Computed values

Formula  Space group  Case  Theory  Remark  Result  measured
La4AsTe7  P-4m2, No. 115  -  DFT-r2SCAN  -  bulk elastic modulus 58 GPa  -
ordered Mg0.75Zn0.25S  P-43m, No. 215  -  DFT-r2SCAN  no self-trapped carrier was found  stabilisation energy of the self-trapped hole relative to the delocalised hole 0.00 eV  -
Fe3Co5  Cmmm, No. 65  compare: elements  DFT-PBEsol  -  volume calculated with the PBEsol functional 10.86 Å³/atom; PBEsol formation enthalpy ΔH_f at 0 K 0.023 eV/atom; maximum local magnetic moment (PBEsol) 2.67 μB  -
AlCrO3  P2_1/m, No. 11  -  DFT-r2SCAN  -  density 3.95 g/cm^3; E_compound − E_competing phases 90 meV per atom; cohesive energy per atom 5.90 eV/atom  -
Nb3Ir5  Cmmm, No. 65  -  DFT-r2SCAN  the magnetic order is undecided  maximum atomic magnetic moment μ_max 0.28 μB; μ_0M_s 0.00 T; magnitude of the spin polarization at the Fermi level 0.00 %; energetic preference for ferromagnetism over the lowest-lying alternative ordering -3 meV per magnetic atom  -
Lu4Hf3O12  P-1  -  r2SCAN+rVV10  -  computed bandgap 4.8 eV  -
Y2GaTe  Cmcm, No. 63  neutral vacancy on the Ga sublattice, in the gallium-rich limit  DFT-r2SCAN  -  formation energy 2.7 eV  -
pseudobrookite Sc2TiO5  -  -  DFT-r2SCAN  -  stabilisation energy of the self-trapped hole relative to the delocalised hole 0.58 eV; depth of the in-gap state of the self-trapped hole 1.93 eV  -
K2PbO3 (potassium plumbate)  P6_3/mcm, No. 193  -  DFT-r2SCAN  -  net spin moment 0.0 μ_B/atom  -
alpha-BaZr(PO4)2  -  -  r2SCAN+rVV10  -  density 3.94 g/cm^3; E_compound − E_competing phases -11 meV per atom; cohesive energy per atom 6.29 eV/atom  -
NaSbTe2  R-3m, No. 166  -  DFT-HSE06  -  computed smallest direct gap 1.45 eV; computed band gap with SOC 0.97 eV  NaSbTe2 (alloy, Fm-3m): band gap 0.47 eV
(103)-oriented Hf2Zn surface  I4/mmm, No. 139  -  DFT-r2SCAN  -  work function 4.4 eV  -
Zr4Al3  P6/mmm, No. 191  -  DFT-r2SCAN  -  elongation of the Wulff shape 1; flatness of the Wulff construction 1; largest {hkl} Wulff area fraction 25 %; area-averaged γ of the equilibrium crystal shape (ECS) 1.947 J m-2; formation energy of a 5 nm nanoparticle -0.219 eV/atom; sphericity (Wulff construction) 0.98  -
InHf6N3  P2_1/m, No. 11  -  DFT-r2SCAN  -  density 12.76 g/cm^3; E_compound − E_competing phases 85 meV per atom; cohesive energy per atom 6.69 eV/atom; DOS at E_F 0.46 per eV per atom  -
CuGePS  R3m, No. 160  -  r2SCAN+rVV10  -  density 4.47 g/cm^3; E_compound − E_competing phases -13 meV per atom; cohesive energy per atom 4.00 eV/atom  -
Cu31Ag9  P1  -  DFT-r2SCAN  -  average volume per atom 13 Å³/atom  -
ZnHfF6  Fm-3m, No. 225  -  r2SCAN+rVV10  -  density 4.63 g/cm^3; E_compound − E_competing phases 50 meV per atom; cohesive energy per atom 5.22 eV/atom  -
ordered Hf0.5Zr2.5N2  C2/m, No. 12  -  r2SCAN, harmonic  -  softest optical mode frequency at the Γ point (r2SCAN, negative for an unstable mode) 124 cm-1; highest Γ-point phonon frequency without LO-TO splitting (r2SCAN) 532 cm-1; DFT (r2SCAN) frequency of the lowest-lying period-doubling lattice mode (imaginary taken as negative) 26 cm-1; r2SCAN most negative phonon frequency (0 if no imaginary modes) 0 cm-1; maximum phonon frequency (r2SCAN) 554 cm-1; average phonon frequency (r2SCAN) 296 cm-1  -
Ca2Zr3O8  C2/m, No. 12  -  DFT-HSE06  -  computed smallest direct gap 5.50 eV  -
SrGa2Se4  Cccm  neutral Ga vacancy, Ga-rich  DFT-r2SCAN  -  formation energy 4.3 eV  -
SbTe2  P-3m1, No. 164  -  r2SCAN+rVV10  -  density 6.56 g/cm^3; E_compound − E_competing phases 64 meV per atom; cohesive energy per atom 2.64 eV/atom; DOS at E_F 0.68 per eV per atom  -
PdGe64  R-3m, No. 166  -  DFT-r2SCAN  -  shear elastic modulus 53 GPa; E-modulus 127 GPa  -
Sr2Pb  Pnma, No. 62  -  r2SCAN+rVV10  -  net spin moment 0.0 μ_B/atom  -
C2Te2F6  P21/c  -  r2SCAN+rVV10  -  lattice energy (E_latt) 76.3 kJ/mol  -